Calculated properties

Ga3 In1 S2 Se2 in P3m1, +3.6% biaxial strain parallel to (10-10)
functional: PBE+D3(BJ)
me*: 0.16 m₀

antimony (Sb) in Im-3m
functional: WC
computed energy band gap: 0.00 eV
measured: Sb (amorphous): band gap 0.1 eV

Al4 Sr1 in I4/mmm, +3% biaxial strain parallel to (110)
functional: r2SCAN+D4
DOS near EF (about ±0.2 eV): 0.267 states/eV per atom

Pd3Ni3GeSi2 in P-6
functional: PBEsol
computed energy band gap: 0.00 eV

Al3 Co1 Ni2 in P21/m
functional: PBEsol
DOS near EF (about ±0.4 eV): 0.537 states/eV per atom

Al2 Sn1 in Pnnm
functional: PET-OMAD-S (machine-learned potential)
remark: doubtful: it relaxed to a cell whose proportions differ from the given one's by over 8%
lowest zone-center optical phonon frequency (negative if imaginary): -36.94 cm⁻¹

tungsten ditelluride (WTe2), nanosheet, uniaxially strained in-plane by +4%, normal to a shortest lattice vector, remaining dimensions unchanged
functional: PBE
vacuum work function: 4.45 eV

Al2 Ba1 O6 Ti1 in P4/mmm, constrained to the BaAl2HfO6 lattice
functional: PBEsol
mean NN distance: 1.989 Å
⟨dNN⟩ (Ti site, 12-fold coordination): 2.501 Å

O4 Pb1 Ti1 in Cmmm, +2.4% biaxial strain parallel to (001)
functional: LDA
unit cell dimension a: 6.901 Å
lattice constant b: 6.924 Å
lattice constant c: 3.081 Å
density: 7.199 g/cm3
mean NN distance: 2.000 Å
shortest Ti–X distance (X in the first shell): 1.971 Å

Al1 As3 In2 Sb1 Tl1 in Cm
functional: MACE-MPA-0 (machine-learned potential)
K0: 48 GPa

Al1 Au1 O2 in P4/mmm
functional: vdW-DF-cx
mean carrier speed at the Fermi energy: 2.163 10⁵ m/s

Si1 Sn7 in P3m1, -0.75% biaxial strain parallel to (10-10)
functional: r2SCAN
ΔE vs. the undeformed cell: 1.182 meV/atom
mean in-plane normal stress in the tension-positive convention: -0.768 GPa

Sb2 Se3 V3 in P-62m, uniaxially strained by +1.2% along [0001]
functional: PBEsol
mean atomic volume: 19.6 Å^3/atom

In2 Li1 Pd1 in Fm-3m
functional: PBEsol
mean atomic volume: 17.3 Å^3/atom

Al3 B1 N4 in Pm, external pressure of 2 GPa
functional: PBE
longest Al–neighbour distance in the first coordination sphere: 1.953 Å
ΔV/V: -0.914 %

Ba2 O6 Pb1 Zr1 in I4/m
functional: PBEsol
mean atomic volume: 15.0 Å^3/atom

Br4 Cd1 Co1, nanosheet, under an in-plane biaxial strain of -2%
functional: PBE
ionization potential: 6.16 eV

TiPtAl2 in Fm-3m, on the lattice of TiNiAl2
functional: PBEsol
magnetic moment per atom: 0.53 μB per atom

germanium dioxide (GeO2) in P6422
functional: PBEsol
mean atomic volume: 16.4 Å^3/atom
measured: GeO2 (P42/mnm): volume 9.20 Å³/atom (diffraction)

MnCo4Ni3 in P-4m2, +3% biaxial strain in the (100) plane, other dimensions held
functional: PBEsol
DOS near EF (about ±0.2 eV): 0.941 states/eV per atom
spin polarization near the Fermi level: -50.39 %
maximum site-projected spin moment: 3.226 μB
ΔE vs. the undeformed cell: 25.02 meV/atom
mean in-plane normal stress in the tension-positive convention: 11.92 GPa

In1 N4 Sc3 in R-3m
functional: PBE
Debye temperature from elastic constants: 694.3 K

Pt4Ni4Ge3Si5 in Pm
functional: PET-OMat-S (machine-learned potential)
K0: 153 GPa

TaIr2Ag in Fm-3m
functional: PET-OMat-S (machine-learned potential)
elastic stiffness c11: 219.6 GPa
elastic stiffness c12: 252.0 GPa
elastic stiffness c44: 134.7 GPa

γ-Si3N4 in Fd-3m
functional: PET-OMat-S (machine-learned potential)
Vickers hardness HV from an empirical formula: 37.58 GPa
polycrystalline longitudinal sound velocity: 12.68 km s⁻¹
speed of sound (shear waves, polycrystal): 7.941 km s⁻¹
Debye temperature from elastic constants: 1279 K
measured: Vickers hardness 35 GPa (γ, spinel), longitudinal speed of sound 12.55 km/s (cubic spinel (gamma), ceramic, Brillouin scattering), transverse speed of sound 7.84 km/s (cubic spinel (gamma), ceramic, Brillouin scattering); Si3N4 (amorphous): Debye temperature 985 K